Simulation summary

We ran r2SCAN+rVV10 on V$_2$O$_5$ (vanadium(V) oxide) (Cm, No. 8) and found that its formation energy per atom is -2.46 eV per atom. In the lab, V2O5 (Pmmn) shows a formation enthalpy of -373 kcal/mol (298 K). When Fe$_2$Ru$_2$CuGa$_7$ (C2, No. 5) is calculated with DFT-r2SCAN, the bulk modulus B is 141 GPa. When Li$_2$NiN (P-3m1, No. 164) is calculated with DFT-r2SCAN, the calculated density is 3.38 g cm⁻³, the ΔE vs. competing phases is -15 meV atom⁻¹, the cohesive energy per atom is 3.56 eV per atom and the electronic DOS g(E$_F$) is 0.18 per eV per atom. We ran DFT-r2SCAN on Cu$_3$GaO$_3$ (P-1, No. 2) and found that its formation energy per atom is -1.02 eV per atom. When SrCuO$_2$ (Cmcm, No. 63) is calculated with r2SCAN+U, the formation energy per atom is -1.99 eV per atom. We ran r2SCAN+U+rVV10 on NaFeI4 (I-4) and found that its energy gain of noncollinear order at fixed geometry is 0.0 meV per magnetic atom, its noncoplanar energy gain ΔE vs. the lowest collinear or coplanar spin arrangement is 0.0 meV per magnetic atom, its E$_{FM}$ − E$_{min}$ (minimum over collinear and non-collinear orders) is 8 meV per magnetic atom, its net magnetization μ₀M with unconstrained spin directions is 0.00 T and its net magnetisation per magnetic atom with non-collinear spins allowed is 0.00 Bohr magnetons. When La$_3$Sn (Cmcm, No. 63) is calculated with the RPA on formation and cohesion (on r2SCAN's orbitals) (remark: from white Sn), the RPA-calculated E$_{form}$ is -0.49 eV per atom. When RuI$_3$ (ruthenium(III) iodide) (P-62m, No. 189) is calculated with DFT-r2SCAN, the formation energy per atom is -0.16 eV per atom. As measured, RuI3 (phase not stated) has a formation enthalpy of -65.7 kJ/mol (298 K). We ran DFT-r2SCAN on LiCa$_6$Ni$_5$N$_6$ (Pmmm, No. 47) and found that its calculated density is 3.89 g cm⁻³, its ΔE vs. competing phases is 0 meV atom⁻¹, its cohesive energy per atom is 4.44 eV per atom and its electronic DOS g(E$_F$) is 0.13 per eV per atom. We ran DFT-r2SCAN on Ti$_{13}$Ga$_3$B$_{20}$ (Pmmm, No. 47) and found that its rigidity modulus is 196.9 GPa and its Young's modulus (Y) is 455 GPa. When BeAlAsTe (P3m1, No. 156) is calculated with r2SCAN+rVV10, the formation energy per atom is -0.51 eV per atom. We ran DFT-r2SCAN on Sr$_3$TaO$_5$ (P-3, No. 147) and found that its net magnetic moment μ is 0.01 μB/atom. When the Zr$_2$P$_4$O$_{11}$F$_6$ (0 0 1) surface (C2/m, No. 12) is calculated with r2SCAN+rVV10, the surface energy is 0.16 J/m2. When calcite-type vanadium borate is calculated with HSE06 fit to orders, Monte Carlo, the Curie temperature T$_C$ from exchange parameters fitted to HSE06 energies of magnetic configurations is 27 K. Measurements on it find a Curie temperature of 32.5 K (calcite type). When S$_4$O$_{12}$ (P-42$_1$c, No. 114) is calculated with r2SCAN+D4, the calculated density is 2.49 g cm⁻³ and the ΔE vs. competing phases is -195 meV atom⁻¹. When S4O12 (γ, Pna21) is measured, the density is 2.29 g/cm³. When SrZrO3 (Imma) is calculated with DD-r2SCANH with spin-orbit coupling, the theoretical electronic band gap is 6.16 eV. We ran r2SCANh on KGaTe$_2$ (Fdd2, No. 43) and found that its theoretical min. direct gap is 2.45 eV, its theoretical band gap including spin-orbit coupling is 2.29 eV, its calculated density is 4.14 g cm⁻³ and its ΔE vs. competing phases is 35 meV atom⁻¹. When CoS2 (Pnnm) (j: 0.44, double counting: fixed, bands: r2scan, kelvin: 600) is calculated with r2SCAN+DMFT at 600 K with J = 0.44 eV and a fixed double counting, paramagnetic, the gap in the paramagnetic DMFT spectral function is 0.0 eV, the largest screened local moment along one axis from paramagnetic DMFT is 0.60 Bohr magnetons and the largest unscreened (instantaneous) local moment along one axis within DMFT is 1.35 Bohr magnetons. As measured, CoS2 (Pa-3) has a band gap of 0 eV (a metal, no gap). We ran DFT-r2SCAN on Ti2Ag (P-3m1) (remark: the magnetic order is undecided) and found that its net magnetic moment μ is 0.00 μB/atom. When GeTa$_2$O$_7$ (Ibam, No. 72) is calculated with r2SCAN+rVV10, the volume per atom is 13.3 Å3/atom. When CBi2 (Fmmm) is calculated with r2SCAN+rVV10, the volume per atom is 30.1 Å3/atom. When GeMoO$_4$ (P2$_1$/c, No. 14) is calculated with DFT-r2SCAN, the formation energy per atom is -1.90 eV per atom. When the (001) surface of CsNa2SbSe4 (I-42m) is calculated with r2SCAN+rVV10 (remark: perhaps lowered by a distortion), the surface energy is 0.35 J/m2. We ran DFT-r2SCAN on the AgCu$_2$AsS$_4$ (1 1 0) surface (Pmn2$_1$, No. 31) and found that its surface energy is 0.23 J/m2.